Compound  Space group  Case  Theory  Volume [Å³ per atom]  measured
tetragonal ZrS  P4/nmm  -2% strain applied along the [100] axis  r²SCAN  18.0  unstrained ZrS (P4/nmm): volume 19.88 Å³/atom (diffraction)